Simulation summary

kesterite-type Cu2ZnGeS4; SCAN; a 5.295 Å; unit cell dimension c 10.514 Å [experiment: a = 5.342, c = 10.51 Å (X-ray diffraction)]
Ni<sub>2</sub>Mo<sub>3</sub>O<sub>8</sub> (space group P6<sub>3</sub>mc); r²SCAN+rVV10; a 5.715 Å; unit cell dimension c 9.849 Å [experiment: a = 5.747, c = 9.863 Å (15 K, neutron powder diffraction)]
defect chalcopyrite ZnGa<sub>2</sub>Se<sub>4</sub>; PBE; a 5.635 Å; unit cell dimension c 11.076 Å [experiment: a = 5.496, c = 10.99 Å (defect chalcopyrite, 298 K, structure assignment uncertain)]
CsNbB<sub>2</sub>O<sub>6</sub> (space group Pmn2<sub>1</sub>); RPBE; a 7.654 Å; b-axis length 4.364 Å; unit cell dimension c 9.926 Å [experiment: a = 7.527, b = 3.988, c = 9.717 Å (diffraction, on the paper's own axes)]
Nb (space group Im-3m); r2SCAN; a 3.304 Å [experiment: a = 3.294 Å (bcc, 293 K, X-ray diffraction)]
ZrS<sub>3</sub> (space group P2<sub>1</sub>/m); optB88-vdW; a 5.168 Å; b-axis length 3.646 Å; unit cell dimension c 9.055 Å; unit-cell angle β 97.05 ° [experiment: a = 5.12, b = 3.62, c = 8.98 Å (powder X-ray diffraction, on the paper's own axes)]
spinel MgCr<sub>2</sub>O<sub>4</sub>; revPBE; a 8.449 Å [experiment: a = 8.338 Å (spinel, 298 K)]
La3LuSe6 (space group Pnnm); r²SCAN+D4; a 14.710 Å; b-axis length 17.695 Å; unit cell dimension c 4.172 Å [experiment: a = 14.62, b = 17.574, c = 4.154 Å (single crystal, 193 K, single-crystal X-ray diffraction, on the paper's own axes)]
Ta<sub>5</sub>Ge<sub>3</sub> (space group I4/mcm); rev-vdW-DF2; a 6.635 Å; unit cell dimension c 12.025 Å [experiment: a = 6.6, c = 12.01 Å (α, tetragonal)]
Mn2Al3Si3O11(OH)3 (space group P21/m); rev-vdW-DF2; a 8.678 Å; b-axis length 5.777 Å; unit cell dimension c 9.704 Å; unit-cell angle β 109.11 °
chalcopyrite CdGeAs<sub>2</sub> (space group I-42d); PBEsol; a 5.945 Å; unit cell dimension c 11.302 Å [experiment: a = 5.945, c = 11.215 Å (tetragonal chalcopyrite, high-resolution XRD)]
As2O5 (space group P212121); MS2; a 4.610 Å; b-axis length 8.524 Å; unit cell dimension c 8.606 Å [experiment: a = 4.626, b = 8.45, c = 8.646 Å (diffraction, on the paper's own axes)]
K2WO4 (space group C2/m); PBE; a 12.546 Å; b-axis length 6.257 Å; unit cell dimension c 7.680 Å; unit-cell angle β 116.17 ° [experiment: a = 12.39, b = 6.105, c = 7.56 Å (crystal structure determination, on the paper's own axes)]
cubic Laves phase LuAl<sub>2</sub>; r²SCANh; a 7.710 Å [experiment: a = 7.742 Å (powder XRD)]
InPS4 (space group I-4); SCAN; a 5.733 Å; unit cell dimension c 9.007 Å [experiment: a = 5.59 Å (tetragonal)]
Ag<sub>2</sub>In<sub>2</sub>GeSe<sub>6</sub> (space group Cc); vdW-DF2; a 13.413 Å; b-axis length 7.909 Å; unit cell dimension c 13.376 Å; unit-cell angle β 109.52 ° [experiment: a = 12.692, b = 7.492, c = 12.644 Å (on the paper's own axes)]
half-Heusler ZrCoSb (space group F-43m); OFR2; a 6.043 Å [experiment: a = 6.068 Å (half-Heusler)]
hexagonal HoMnO<sub>3</sub> (space group P6<sub>3</sub>cm); rev-vdW-DF2; a 6.072 Å; unit cell dimension c 11.463 Å [experiment: a = 6.14, c = 11.415 Å (polycrystal, X-ray diffraction)]
YTe<sub>3</sub> (space group Cmcm); PBE+D3; a 4.234 Å; b-axis length 25.165 Å; unit cell dimension c 4.347 Å
SrB4O7 (space group Pmn21); HSE06; a 10.726 Å [experiment: a = 10.724, b = 4.447, c = 4.239 Å (diffraction, on the paper's own axes)]
MgBr<sub>2</sub> (space group P-3m1); HSE06+D3; a 3.796 Å; unit cell dimension c 6.136 Å [experiment: a = 3.81, c = 6.26 Å (powder X-ray diffraction)]
SrBi2Nb2O9 (space group Cmc21); LDA; a 24.559 Å; b-axis length 5.486 Å; unit cell dimension c 5.482 Å [experiment: a = 25, b = 5.506, c = 5.506 Å (diffraction, on the paper's own axes)]
Ta<sub>2</sub>AlC MAX phase; PBEsol; a 3.067 Å; unit cell dimension c 13.863 Å [experiment: a = 3.079, c = 13.854 Å (polycrystal, experiment)]
NaClO<sub>3</sub> (space group P2<sub>1</sub>3); vdW-DF3-opt2; a 6.534 Å [experiment: a = 6.58 Å (G0_1 (NaClO3 type), diffraction)]